First-principles data

TaTiAl6 (space group Cmmm) by r2SCAN+rVV10 (remark: doubtful: it includes the strain energy of another functional's geometry) => formation energy -0.41 eV atom⁻¹
zincblende carborundum by PBEsol => formation energy -0.27 eV atom⁻¹; vs expt.: formation enthalpy -65.3 kJ/mol (cubic, beta, 298.15 K)
TaNbN2 (space group P-6m2, #187), 1 + 1 superlattice by revPBE (remark: doubtful: it includes the strain energy of another functional's geometry) => formation energy -1.21 eV atom⁻¹
AgNi2Sn (space group Fm-3m) by MACE-MPA-0 (machine-learned potential) => formation energy -0.04 eV atom⁻¹
A15 Nb3Sb by SevenNet-0 (machine-learned potential) => formation energy -0.23 eV atom⁻¹
Ta3WC2 (space group P3m1, #156) by RPBE => formation energy -0.51 eV atom⁻¹
SnSi5 (space group I-4m2, #119) by LAK => formation energy 0.12 eV atom⁻¹
In3P2As (space group P3m1) by PET-OMAD-S (machine-learned potential) => formation energy -0.20 eV atom⁻¹
SiRuGe (space group P4/nmm) by PBEsol => formation energy -0.35 eV atom⁻¹
β-AlPt by revPBE => formation energy -0.93 eV atom⁻¹; vs expt.: AlPt (P213): formation enthalpy -47.95 kcal/mol (298 K)
HfTaN2 (space group P-3m1) by MACE-MPA-0 (machine-learned potential) => formation energy -1.18 eV atom⁻¹
CsCl-type RhMg (space group Pm-3m) by rev-vdW-DF2 => formation energy -0.43 eV atom⁻¹
TaNb2CN2 (space group P-6m2) by rVV10 => formation energy -0.88 eV atom⁻¹
GaB3As4 (space group P-43m) by LDA => formation energy 0.08 eV atom⁻¹
Ru4AlSi3 (space group Im-3m, #229) by PET-OMAD-S (machine-learned potential) => formation energy -0.76 eV atom⁻¹
NiTi2 (space group P-3m1) by MACE-MPA-0 (machine-learned potential) => formation energy -0.05 eV atom⁻¹; vs expt.: NiTi2 (Fd-3m): formation enthalpy -20 kcal/mol (298 K)
HfNbC (space group R3m) by optB88-vdW (remark: doubtful: it includes the strain energy of another functional's geometry) => formation energy -0.62 eV atom⁻¹
ilmenite-type magnesium metagermanate (space group R-3, #148) by rSCAN (remark: doubtful: it includes the strain energy of another functional's geometry) => formation energy -2.41 eV atom⁻¹; vs expt.: MgGeO3 (phase not stated): formation enthalpy -1208.3 kJ/mol (298 K)
CaCd2Sb2 (space group P-3m1, #164) by PBEsol => formation energy -0.45 eV atom⁻¹
RuIr (space group P-3m1, #164) by optB88-vdW => formation energy -0.02 eV atom⁻¹
Ga2AlP2As (space group Cm, #8) by PBEsol => formation energy -0.42 eV atom⁻¹
NaCl-type lanthanum monosulphide by r2SCAN => formation energy -2.46 eV atom⁻¹; vs expt.: formation enthalpy -472.4 kJ/mol (cubic, 298 K)
Cs4I3Cl (space group Im-3m, #229) by PBEsol => formation energy -1.76 eV atom⁻¹
AuCu I by PBEsol => formation energy -0.06 eV atom⁻¹; vs expt.: formation enthalpy -18 kJ/mol (at 320 K, by liquid tin solution calorimetry)